Simulation summary

Within HSE06 hybrid DFT, AgF₈LaSr₂ (I4/mmm) (on the lattice of Ca2LaAgF8) is found to have a calculated band gap of 5.55 eV.

ordered In₀.₂Ga₀.₈Sb (Imm2) was studied in GAM, where its V/N equals 32.9 Å^3/atom.

zinc silicon nitride (R3̄m) (+1% uniaxial strain along [0001]) was studied in DFT (PBEsol), where its elastic strain energy equals 1.073 meV/atom and its σ (uniaxial, tension positive) equals 4.644 GPa.

Experimentally, ZnTe (F-43m) has a band gap of 2.26 eV (bulk). Within HSE06 hybrid DFT, ZnTe (R3m) is found to have a calculated smallest direct gap of 2.270 eV.

CaPPt (I4₁md) was studied in HSE06 hybrid DFT, where its bulk elastic modulus equals 107 GPa.

Within DFT (PBEsol), BaIn₂Se₂Te₂ (C2) is found to have an E_f of -0.86 eV per atom.

Within SOGGA, ordered Sn₀.₆₂₅Si₀.₃₇₅ (P4̄3m) is found to have a calculated Vickers hardness (empirical relation) of 4.771 GPa, a longitudinal acoustic velocity (polycrystalline average) of 4.482 km/s, an isotropic aggregate V_S of 2.528 km/s and an elastic Debye temperature θ_D of 274.2 K.

Al₂As₂In₃P₃ (Imm2) (+2% biaxial strain in the (001) plane) was studied in HSE06 hybrid DFT, where its calculated band gap equals 1.55 eV.

Ir₂PdZn₃ (Cmmm) was studied in r2SCAN meta-GGA (remark: without LO-TO splitting), where its highest phonon wavenumber at q = 0 (without LO–TO splitting) equals 233 cm^-1.

Within HSE06 hybrid DFT, ordered WSi₀.₅Ge₀.₅ (Cmmm) is found to have an electronic DOS in a window of about ±0.2 eV centered on the Fermi energy of 0.470 states/eV per atom and an avg. Fermi velocity v_F of 9.315 10⁵ m/s.

Within r2SCAN+rVV10, Pt₂Ta₅ (I4/mmm) is found to have an E_f of -0.39 eV per atom.

Cu2ZnSiSe4 (I-42m) was studied in r2SCAN meta-GGA, where its E_f equals -0.49 eV per atom.

Within optPBE-vdW, Cu₂NbSi₄Ti (P4mm) is found to have an E_f of -0.37 eV per atom.

Within WC, AgAuIn₄ (P4/mmm) is found to have a V/N of 23.4 Å^3/atom.

Co₆FeLa₃Ru₂ (C2/m) was studied in DFT (PBEsol) (remark: doubtful: it relaxed to a cell whose proportions differ from the given one's by over 8%), where its net magnetic moment μ equals 0.64 μ_B/atom.

Within r2SCAN meta-GGA, CaSnC4N4S4 (C2) is found to have a calculated band gap of 2.82 eV.

AsGaInSb (Pmm2) (-1.5% uniaxial strain along [100]) was studied in DFT (PBEsol) (remark: without LO-TO splitting), where its highest phonon wavenumber at q = 0 (without LO–TO splitting) equals 234 cm^-1.

C₃Mg₂N₆Zn (C2/m) (at 8 GPa) was studied in HSE06 hybrid DFT, where its calculated smallest direct gap equals 4.723 eV.

Experimentally, Ge0.25Si0.75 (diamond-type random alloy, Fd-3m) has a highest zone-centre phonon of 502 cm⁻¹ (film, 300 K, Raman scattering). Within DFT (PBEsol), ordered Ge₀.₂₅Si₀.₇₅ (P2/m) (remark: without LO-TO splitting) is found to have a highest phonon wavenumber at q = 0 (without LO–TO splitting) of 494 cm^-1.

Within DFT-LDA, Mg3ZnO4 (P4/mmm) (-4.5% uniaxial strain along [100]) is found to have an elastic strain energy of 19.96 meV/atom and a σ (uniaxial, tension positive) of -15.77 GPa.

Experimentally, unstrained TaP (I41md) has a band gap of 0 eV (metallic, no gap). TaP (I41md) (-0.8% uniaxial strain along [110]) was studied in revTPSS, where its calculated band gap equals 0.00 eV.

MgSe₃Sr₂ (P3̄m1) was studied in DFT (PBEsol), where its single-crystal elastic constant C13 equals 34.15 GPa, its single-crystal elastic constant C33 equals 86.00 GPa, its single-crystal elastic constant C44 equals 35.37 GPa, its VRH Poisson's ratio equals 0.263, its longitudinal acoustic velocity (polycrystalline average) equals 4.396 km/s and its isotropic aggregate V_S equals 2.494 km/s.

CdS₂SeZn₂ (Cc) was studied in HSE06 hybrid DFT, where its V/N equals 22.7 Å^3/atom.

Within DFT (PBEsol), Cd₃Mg₃S₅Se (P3m1) is found to have a calculated smallest direct gap of 1.639 eV.